DFT results

ZrTiCu4In2 (P4/mmm, #123)
functional: hybrid DFT (HSE06)
remark: without LO-TO splitting
highest zone-center phonon frequency: 235 cm-1

Pt2Pd3 (I4/mmm, #139), +1.5% biaxial strain in the (110) plane
functional: hybrid DFT (HSE06)
remark: without LO-TO splitting
highest zone-center phonon frequency: 199 cm-1

In4NAs3 (P3m1)
functional: DFT (r2SCAN)
remark: without LO-TO splitting
highest zone-center phonon frequency: 501 cm-1

Ta2WVC2 (Pm, #6)
functional: PET-OMat-S (machine-learned potential)
remark: without LO-TO splitting
highest zone-center phonon frequency: 720 cm-1

InCuSb2 (Cmmm, #65)
functional: PET-OMAD-S (machine-learned potential)
remark: without LO-TO splitting
highest zone-center phonon frequency: 213 cm-1

CF4 phase II
functional: BEEF-vdW
remark: without LO-TO splitting
highest zone-center phonon frequency: 1222 cm-1

AgCuSb (F-43m, #216), -1.5% biaxial strain in the (001) plane
functional: DFT (PBEsol)
remark: without LO-TO splitting
highest zone-center phonon frequency: 191 cm-1

In2Al3PAs4 (I-4m2, #119), at 6 GPa
functional: DFT (r2SCAN)
remark: without LO-TO splitting
highest zone-center phonon frequency: 441 cm-1

Sr4Cd (Pm-3m)
functional: DFT (PBEsol)
remark: without LO-TO splitting
highest zone-center phonon frequency: 149 cm-1

In2ScAlO6 (R-3, #148)
functional: DFT (r2SCAN)
remark: without LO-TO splitting
highest zone-center phonon frequency: 683 cm-1

LuTaGe4 (Amm2, #38)
functional: PET-OMAD-S (machine-learned potential)
remark: without LO-TO splitting
highest zone-center phonon frequency: 236 cm-1

Ca2MgNAs (P4/mmm, #123)
functional: DFT-LDA
remark: without LO-TO splitting
highest zone-center phonon frequency: 571 cm-1

Mo2Sn3Ge (Fmm2, #42)
functional: PET-OMat-S (machine-learned potential)
remark: without LO-TO splitting
highest zone-center phonon frequency: 238 cm-1

RaMgAsH (P3m1)
functional: DFT (PBEsol)
remark: without LO-TO splitting
highest zone-center phonon frequency: 946 cm-1

VPd2Al (Fm-3m, #225), on the lattice of VNi2Al
functional: DFT (r2SCAN)
remark: without LO-TO splitting
highest zone-center phonon frequency: 382 cm-1

YNi2Si2 (I4/mmm, #139), -1% biaxial strain in the (110) plane
functional: DFT (PBEsol)
remark: without LO-TO splitting
highest zone-center phonon frequency: 415 cm-1

PdNi2Ga (P4/mmm), on the lattice of PdNi2Al
functional: MACE-MPA-0 (machine-learned potential)
remark: without LO-TO splitting
highest zone-center phonon frequency: 240 cm-1

ZrTiIr6 (P4/mmm, #123)
functional: PET-MAD-S 1.6 (machine-learned potential)
remark: without LO-TO splitting
highest zone-center phonon frequency: 236 cm-1

Ca2CuO3 (Immm, #71), +1% uniaxial strain along [001]
functional: DFT (r2SCAN)
remark: without LO-TO splitting
highest zone-center phonon frequency: 672 cm-1
experimental value: unstrained Ca2CuO3 (Immm): highest zone-centre phonon 670 cm⁻¹ (powder, FTIR transmission)

Cu2HgSnSe2Te2 (Fmm2, #42), -0.5% uniaxial strain along [010]
functional: DFT (r2SCAN)
remark: without LO-TO splitting
highest zone-center phonon frequency: 209 cm-1

LuIrSi3 (I4mm)
functional: DFT (PBEsol)
remark: without LO-TO splitting
highest zone-center phonon frequency: 446 cm-1

HfSnO4 (P2/c)
functional: DFT (r2SCAN)
remark: without LO-TO splitting
highest zone-center phonon frequency: 789 cm-1

rhombohedral BaTiO3 (R3m), +1.6% biaxial strain in the (11-20) plane
functional: DFT (PBEsol)
remark: without LO-TO splitting
highest zone-center phonon frequency: 535 cm-1
experimental value: unstrained BaTiO3 (R3m): highest zone-centre phonon 522 cm⁻¹ (single crystal, Raman scattering)

Mo3Al5 (Cmmm, #65)
functional: DFT (r2SCAN)
remark: without LO-TO splitting
highest zone-center phonon frequency: 405 cm-1

Ti4HfC4 (I4/m, #87)
functional: GFN1-xTB (tight binding)
remark: without LO-TO splitting
highest zone-center phonon frequency: 543 cm-1

KTlPb2Br6 (R3, #146), on the lattice of KTlSn2Br6
functional: MACE-MPA-0 (machine-learned potential)
remark: without LO-TO splitting
highest zone-center phonon frequency: 138 cm-1

KClF6 (R-3)
functional: DFT (PBEsol)
remark: without LO-TO splitting
highest zone-center phonon frequency: 582 cm-1

SrGdO4 (Cm, #8)
functional: DFT (r2SCAN)
remark: doubtful: the cells may be in different spin or electronic states, so their differences needn't come from the stated change; without LO-TO splitting
highest zone-center phonon frequency: 1155 cm-1

TiNiPd2 (P4/mmm, #123)
functional: hybrid DFT (HSE06)
remark: without LO-TO splitting
highest zone-center phonon frequency: 232 cm-1

GeIrF6 (R-3, #148)
functional: DFT (PBEsol)
remark: without LO-TO splitting
highest zone-center phonon frequency: 501 cm-1

PbPtO4 (Cmmm, #65)
functional: MACE-MPA-0 (machine-learned potential)
remark: without LO-TO splitting
highest zone-center phonon frequency: 581 cm-1

BaSb2O6 (P4/mmm, #123), -2% biaxial strain in the (001) plane
functional: DFT (r2SCAN)
remark: without LO-TO splitting
highest zone-center phonon frequency: 929 cm-1